Computed values

[r2SCAN] NbP2Ti (R3m): formation energy = -1.12 eV/atom
[vdW-DF-cx] I2OOs (Immm): density of states within about 0.2 eV of the Fermi level = 0.362 states/eV per atom, mean Fermi velocity = 6.009 10⁵ m/s
[PBEsol] Cd4MgTe5 (R-3m): volume = 26.8 Å³/atom
[r2SCAN] ordered Mg0.5Zn0.5Ag (Fm-3m): density of states within about 0.2 eV of the Fermi level = 0.248 states/eV per atom, mean Fermi velocity = 14.00 10⁵ m/s, Drude plasma energy (mean over directions) = 8.911 eV, resistivity times mean free path, ρλ (mean over directions) = 8.855 10⁻¹⁶ Ω m²
[PBEsol] Al3Mg (I4/mmm), on the lattice of VAl3: theoretical band gap = 0.00 eV
[PET-OMat-S (machine-learned potential)] RbKZn2Sb2 (P-3m1): formation energy = -0.38 eV/atom
[MACE-MPA-0 (machine-learned potential)] barium metaplumbate (Imma): volume = 16.4 Å³/atom [observed: volume 15.44 Å³/atom (diffraction)]
[BEEF-vdW] S3Se2TeZr3 (P3m1), -2.4% biaxial strain in the (0001) plane, other dimensions held: density of states within about 0.2 eV of the Fermi level = 0.235 states/eV per atom, energy relative to the unstrained cell = 11.40 meV/atom, mean in-plane stress, positive in tension = -3.044 GPa
[AM05] ordered MgSi0.5Ge0.5As2 (I-4): theoretical smallest direct gap = 1.016 eV
[HSE06] ordered Mg0.75Hg0.25S0.75Se0.25 (Cm): electron effective mass = 0.21 m_e
[r2SCAN] BiF6Tl (R-3m): volume = 17.3 Å³/atom
[DD-RSH-CAM] ordered MgSe0.5S0.5 (P4/mmm), 1 + 1 superlattice: theoretical band gap = 3.34 eV